Computed values

## MgCdS2 (R3m), -0.5% uniaxial strain along [0001]
revTPSS results
computed direct band gap: 2.029 eV

## TiSi3C4 (Amm2), +1% biaxial strain in the (001) plane
M08-SO results
computed direct band gap: 5.112 eV

## TlPSSe2 (Immm, #71)
LDA results
remark: doubtful: it relaxed to a cell whose proportions differ from the given one's by over 8%
computed direct band gap: 0.555 eV

## Mg4Cl3FAt4 (I-42m, #121)
r²SCAN+D3(BJ) results
computed direct band gap: 2.362 eV

## wurtzite BP, uniaxial [0001] strain of +1.6%, laterally clamped
WC results
computed direct band gap: 2.820 eV
observed: BP (F-43m): smallest direct gap 4.25 eV (film, photo- and electroreflectance)

## LiNbO3-type ZnSnO3 (R3c)
PBEsol+U results
computed direct band gap: 1.352 eV
observed: band gap 3.4 eV

## GeSnO3 (R-3, #148), with the lattice vectors of CdSnO3
HSE06 results
computed direct band gap: 2.237 eV

## Ta2O5 (Cmmm, #65), (001)-plane biaxial strain: +2%
HSE06 results
computed direct band gap: 4.228 eV
observed: unstrained Ta2O5 (Amm2): band gap 4.0 eV (powder, diffuse reflectance)

## delafossite CuGaO2 (R-3m, #166), (10-10)-plane biaxial strain: +1%
r²SCAN50 results
computed direct band gap: 7.520 eV
observed: CuGaO2 (Pna21): optical gap 1.47 eV (at an unstated temperature, by diffuse reflectance, on a powder)

## In8NP7 (P-4m2)
r²SCAN+D4 results
computed direct band gap: 0.362 eV

## Be2Cd4SeTe5 (P3m1)
HSE06 results
computed direct band gap: 1.491 eV

## stannite-type Cu2ZnGeS4
WC results
computed direct band gap: 0.422 eV
observed: band gap 2.25 eV (stannite, 300 K, direct)

## BaSiF6 (Fm-3m), +4.5% biaxial strain in the (001) plane
HISS results
computed direct band gap: 9.666 eV

## SrAsH (P21/m), +1.6% biaxial strain in the (010) plane, other dimensions held
DD-RSH-CAM results
computed direct band gap: 1.709 eV

## LaAuO2 (R-3m, #166)
r2SCAN results
computed direct band gap: 2.934 eV

## Ba3OS2 (P-3m1, #164)
LDA results
computed direct band gap: 1.879 eV